DFT results

tetragonal InAlCdTe4 in #82, at 2 GPa by GGA-PBE => V/N 33 Å³/atom
tetragonal InCo6GaN2 in #123 by GGA-PBEsol => electronic DOS in a window of about ±0.2 eV centered on the Fermi energy 0.761 states/eV per atom, near-E_F spin polarization -20.71 %, highest spin moment of any atom 0.767 μB
trigonal PtAg2F6 in #164 by PET-MAD-S 1.6+D3(BJ) (machine-learned potential) (remark: doubtful: the cell is unstable against strain in DFT) => bulk modulus 65 GPa
Cd2Zn6S7Se in P3m1, -1.6% biaxial strain in the (0001) plane by GGA-PBEsol => V/N 20 Å³/atom
monoclinic TiZr2N3 in #11, +2% biaxial strain in the (010) plane, other dimensions held by GGA-PBEsol => mean distance to the closest neighbouring atom 2.216 angstrom, minimum first-shell distance around Ti 2.169 angstrom, largest Ti–ligand distance in the first coordination shell 2.274 angstrom
rhombohedral RuZnAs2 in #160 by LAK => electronic DOS in a window of about ±0.2 eV centered on the Fermi energy 0.656 states/eV per atom, ⟨v_F⟩ 3.964 10⁵ m/s
orthorhombic OsNbO4 in #65 by r²SCAN => computed electronic band gap 0.0 eV
rhombohedral Co2NF in #160 by GGA-PBEsol (remark: doubtful) => electronic DOS in a window of about ±0.2 eV centered on the Fermi energy 0.439 states/eV per atom, near-E_F spin polarization -0.41 %
hexagonal zinc telluride (ZnTe) in #186 by Stillinger-Weber (force field) => V/N 28 Å³/atom [experiment: ZnTe (F-43m): volume = 28.08 Å³/atom (diffraction)]
trigonal WTaS2Se2 in #156, +3% biaxial strain in the (0001) plane, other dimensions held by GGA-PBE => electronic DOS in a window of about ±0.2 eV centered on the Fermi energy 0.433 states/eV per atom
orthorhombic Fe2MoB4 in #71, +2.25% biaxial strain in the (100) plane by GGA-PBE (remark: doubtful) => energy difference ΔE with respect to the unstrained lattice 14.72 meV atom⁻¹
Ga2SeTe2, sheet by GGA-PBE => electronic DOS in a window of about ±0.2 eV centered on the Fermi energy 0.417 states/eV per atom
cubic boron arsenide, at 3 GPa by LDA => CBM effective mass 0.29 mₑ
defect stannite zinc thiogallate by GLLB-SC => computed electronic band gap 3.2 eV
TiTaSi2 in P-6m2, -1.2% uniaxial strain along [001] by MACE-MPA-0 (machine-learned potential) (remark: without LO-TO splitting) => highest phonon wavenumber at q = 0 (without LO–TO splitting) 233 cm^-1
orthorhombic AuCsSe in #63, +2.4% uniaxial strain along [100] by GGA-PBE => average high-frequency dielectric constant 4.245, polarization-averaged long-wavelength refractive index 2.060